Computed values

Crystal; Space group; Method; Remark; Result; experimental value
Be₄Ge₅As₆Po(110); F4̄3m, no. 216; r²SCAN; -; surface energy σ 0.86 J/m2; -
Al₃RuCr; I4mm, no. 107; r²SCAN; -; total magnetic moment per atom 0.00 Bohr magnetons per atom; -
ZnBiLaO₄; Pca2₁, no. 29; r2SCAN+rVV10; -; formation energy from the elements -2.19 eV/atom; -
ScCo2H; C2/m; r²SCAN; -; formation energy from the elements -0.21 eV/atom; -
1T-VSe₂; -; r2SCAN+D4; the magnetic order is undecided; "max. atomic moment 1.24 Bohr magnetons; saturation magnetic polarisation Js 0.20 T; abs(P(EF)) 82 %; energy of the lowest non-ferromagnetic order relative to the ferromagnetic state 3 meV per magnetic atom"; -
FeGe; Cmcm, no. 63; r²SCAN; -; total magnetic moment per atom 0.00 Bohr magnetons per atom; FeGe (P213): net moment 0.5 μB/atom (on a bulk sample)
Ti₃SiO₆; Cmcm, no. 63; r2SCAN+U; -; formation energy from the elements -3.05 eV/atom; -
W₄TaC₅; Amm2, no. 38; r²SCAN; -; "shear modulus 258 GPa; Young's modulus E 631 GPa"; -
TiMo3Sn2; P4/mbm; r²SCAN; -; formation energy from the elements 0.02 eV/atom; -
Ti₃YSb₄; Fmmm, no. 69; r2SCAN+rVV10; -; atomic volume 21.5 Å^3/atom; -
PtCs₂(0001); P3̄m1, no. 164; r²SCAN; -; IP 2.14 eV; -
Mn₂SiO₄; Fddd, no. 70; HSE; -; "max. atomic moment 4.15 Bohr magnetons; saturation magnetic polarisation Js 0.00 T; energy of the lowest non-ferromagnetic order relative to the ferromagnetic state -42 meV per magnetic atom"; Mn2SiO4 (orthorhombic, Pnma): ordered moment 5 μB (for Mn, 4.2 K)
CuHf₂Si₃; Pnma, no. 62; r²SCAN; -; "density ρ 8.97 g/cc; signed distance to the hull of all other phases (positive above) 150 meV per atom; E_coh per atom 5.57 eV/atom; electronic density of states at the Fermi level N(EF) 0.34 per eV per atom"; -
RhFeO₃; P6₃/mmc, no. 194; r2SCANh; -; "max. atomic moment 3.69 Bohr magnetons; saturation magnetic polarisation Js 0.00 T; energy of the lowest non-ferromagnetic order relative to the ferromagnetic state -303 meV per magnetic atom"; -
Fe₄Nb₂ZrSi; R3m, no. 160; GGA-PBEsol; -; atomic volume 13.5 Å^3/atom; -
SnGd₂O₅; R3m, no. 160; r2SCAN+rVV10; the magnetic order is undecided; total magnetic moment per atom 0.00 Bohr magnetons per atom; -
ZnScPS; P3m1, no. 156; r2SCAN+rVV10; -; formation energy from the elements -1.32 eV/atom; -
V₃Sc₂Sb₄; P6₃/mmc, no. 194; r2SCAN+rVV10; -; formation energy from the elements -0.56 eV/atom; -
SnGeS₃; P2₁/m, no. 11; HSE; -; "theoretical Eg (direct) 1.47 eV; theoretical energy gap including spin-orbit interaction 1.37 eV"; SnGeS3 (P21/c): band gap 2.23 eV
GdV; C2/c; r²SCAN; -; atomic volume 23.9 Å^3/atom; -
VTi₂CN₂; I4/mmm, no. 139; r²SCAN; -; formation energy from the elements -1.47 eV/atom; -
Ca38Mn7Bi15N15; P4/mmm; r2SCAN+rVV10; -; "max. atomic moment 3.65 Bohr magnetons; saturation magnetic polarisation Js 0.00 T; energy of the lowest non-ferromagnetic order relative to the ferromagnetic state -157 meV per magnetic atom"; -
LiBe₄H₂₁B₄; I4̄, no. 82; r²SCAN; -; total magnetic moment per atom 0.00 Bohr magnetons per atom; -
Al₂O₃; C2/c, no. 15; r²SCAN; -; theoretical Eg (direct) 5.35 eV; Al2O3 (sapphire, R-3c): band gap 9.0 eV (300 K)
Cu2VO3; C2/m; r2SCAN+U; -; formation energy from the elements -1.46 eV/atom; -
SnHg₂Pd(100); Cmce, no. 64; r2SCAN+rVV10; -; surface energy σ 0.59 J/m2; -
CoFe₄SiB₂; I4/mcm, no. 140; r²SCAN; -; "max. atomic moment 2.27 Bohr magnetons; saturation magnetic polarisation Js 1.52 T; abs(P(EF)) 54 %; energy of the lowest non-ferromagnetic order relative to the ferromagnetic state 17 meV per magnetic atom"; CoFe4SiB2 (alloy, tetragonal Cr5B3 type, I4/mcm): saturation moment per atom 0.905 μB (5 K, SQUID magnetometry)
ZnMn₈Ti₇H₂; Cmmm, no. 65; r²SCAN; -; total magnetic moment per atom 0.75 Bohr magnetons per atom; -
Co2NbMoS6; R-3m; r2SCAN+rVV10; -; total magnetic moment per atom 0.04 Bohr magnetons per atom; -
Cu₂Ni₆Co₂H₅; P3̄m1, no. 164; r²SCAN; -; atomic volume 7.9 Å^3/atom; -
Rh₂Y₃Ge; Pnma, no. 62; r²SCAN; -; formation energy from the elements -0.86 eV/atom; -
Mn₂NdGe₂; I4/mmm, no. 139; r²SCAN; -; "shear modulus 56 GPa; Young's modulus E 136 GPa"; -